Calculated properties

DFT (PBEsol) run on NbWS4, sheet finished: a-axis lattice constant = 3.233 angstrom, b-axis lattice constant = 5.614 angstrom, height difference Δz between the highest and lowest atoms = 3.126 angstrom
DFT (PBEsol) run on Ga₃P₂As in Imm2, No. 44 finished: a-axis lattice constant = 3.896 angstrom, b-axis lattice constant = 11.69 angstrom, c-axis lattice parameter = 5.508 angstrom, ρ_calc = 4.584 g/cm³, average nearest-neighbor distance = 2.367 angstrom, shortest interatomic distance = 2.355 angstrom
DFT (PBE) run on beta-FeB in Pnma finished: a-axis lattice constant = 5.419 angstrom, b-axis lattice constant = 2.942 angstrom, c-axis lattice parameter = 3.992 angstrom, ρ_calc = 6.957 g/cm³, average nearest-neighbor distance = 1.963 angstrom, shortest interatomic distance = 1.789 angstrom [observed: a = 5.502, b = 2.948, c = 4.06 Å (300 K, diffraction, on the paper's own axes), density 6.75 g/cm³]
r2SCAN+D3(BJ) run on ordered Hf₀.₅Zr₀.₅S₂ in C2/m, No. 12 finished: a-axis lattice constant = 13.30 angstrom, b-axis lattice constant = 3.645 angstrom, c-axis lattice parameter = 12.62 angstrom, ρ_calc = 4.909 g/cm³, average nearest-neighbor distance = 2.542 angstrom, ∠(a, c) of the conventional cell = 118.4 degrees